[RPBE] 4H-SiC (P6_3mc, hexagonal), +2.4% biaxial strain in the (0001) plane: computed Eg = 2.1 eV; vs lab value: unstrained SiC (4H polytype, P63mc): band gap = 3.26 eV
[r2SCAN+rVV10] calcite-type FeCO3, on the lattice of MnCO3: net spin moment = 0.0 μ_B/atom
[rSCAN] Pd2Au7Sn3 (P3m1, trigonal): electronic DOS in a window of about ±0.4 eV centered on the Fermi energy = 0.290 states/eV per atom
[DFT-LDA] Nb2S2SeTe (P3m1, trigonal), on the lattice of Mo2S2SeTe: electronic DOS in a window of about ±0.2 eV centered on the Fermi energy = 1.093 states/eV per atom
[DFT (PBEsol)] CsTlTiH6 (P3m1, trigonal): Debye temperature from elastic constants = 202.3 K
[GW (G0W0 from PBE)] Ga4PAs3 (I-42m, tetragonal): computed smallest direct gap = 1.263 eV; vs lab value: Ga4PAs3 (alloy, F-43m): band gap = 1.72 eV (film, photoluminescence)
[r2SCAN meta-GGA] TaWTe4, two-dimensional (2D) nanosheet, +3% biaxial strain in its plane: electronic DOS in a window of about ±0.2 eV centered on the Fermi energy = 0.559 states/eV per atom
[DFT (PBE)] MnNiTi2O6 (R3, rhombohedral): cell volume per atom = 11 Å^3/atom
[DFT (PBEsol)] CuO, two-dimensional (2D) nanosheet, on the lattice of SnO: electronic DOS in a window of about ±0.2 eV centered on the Fermi energy = 0.433 states/eV per atom
[optB88-vdW] YAlN2 (P3m1): Debye temperature from elastic constants = 429.4 K
[rev-vdW-DF2] GeScInTe4 (R3m, rhombohedral): cell volume per atom = 30 Å^3/atom
[DFT (PBEsol)] InGaAlSb3 (Imm2, orthorhombic), +1% uniaxial strain along [001], other dimensions held: lowest zone-centre optic mode frequency (negative when imaginary) = 41.34 cm^-1
[r2SCAN meta-GGA] Cd3MgZn2O6 (P31m, trigonal), +1% uniaxial strain along [11-20]: lattice constant c = 5.611 angstrom, theoretical density = 5.824 g/cm^3, average nearest-neighbour interatomic distance = 2.019 angstrom, shortest O nearest-neighbour distance = 1.940 angstrom, maximum distance from O to its first-shell neighbors = 2.201 angstrom, average Poisson strain = -0.358 %
[CHGNet 0.3.0 (machine-learned potential)] CuPt-ordered In2AsSb: cell volume per atom = 33 Å^3/atom
[DFT (PBEsol)] Al2Ga2SiO8 (C2/m, monoclinic), +1.6% uniaxial strain along [100], other dimensions held: average nearest-neighbour interatomic distance = 1.821 angstrom, shortest Al nearest-neighbour distance = 1.859 angstrom, maximum distance from Al to its first-shell neighbors = 2.023 angstrom
[r2SCAN meta-GGA] Ag2AuSn (P3m1, trigonal), at 8 GPa: cell volume per atom = 18 Å^3/atom